We ran r2SCAN on Hg2Nb2O6Se [I-42d, no. 122] and found that its mean atomic volume is 15 A^3/atom.
We ran r²SCAN+rVV10 on Cs2AgI5 [Pmm2, no. 25] and found that its mean atomic volume is 44 A^3/atom.
We ran r2SCAN on HfTiZnB2 [Amm2, no. 38] and found that its mean atomic volume is 12 A^3/atom.
When ScMnFe4 [F-43m, no. 216] is calculated with r2SCAN, the mean atomic volume is 14 A^3/atom.
When BiSbCl4 [P1, no. 1] is calculated with r²SCAN+rVV10, the mean atomic volume is 29 A^3/atom.
In experiments on UIrGa5 (P4/mmm), the volume is 17.96 Å³/atom (diffraction). We ran PBEsol on UIrGa5 [P4/mmm] and found that its mean atomic volume is 18 A^3/atom.
We ran r2SCAN on CeRuSi3 [I4mm] and found that its mean atomic volume is 17 A^3/atom.
We ran r2SCAN on SrVO2N [P4mm, no. 99] and found that its mean atomic volume is 12 A^3/atom.
When Rb2Cr2O7 (C2/c) is measured, the volume is 17.69 Å³/atom (diffraction). We ran r²SCAN+rVV10 on Rb2Cr2O7 [C2/c, no. 15] and found that its mean atomic volume is 17 A^3/atom.
Experiment gives ZnMoTeO6 (P21212) a volume of 13.16 Å³/atom (293 K, diffraction). We ran HSE06 on ZnMoTeO6 [P21212, no. 18] and found that its mean atomic volume is 14 A^3/atom.
In experiments on Hf2CuSb3 (P-4m2), the volume is 22.03 Å³/atom (diffraction). We ran r2SCAN on Hf2CuSb3 [P-4m2] and found that its mean atomic volume is 22 A^3/atom.
As measured, LaAuSb (P63/mmc) has a volume of 26.13 Å³/atom (295 K, diffraction). We ran r2SCAN on LaAuSb [P63/mmc, no. 194] and found that its mean atomic volume is 27 A^3/atom.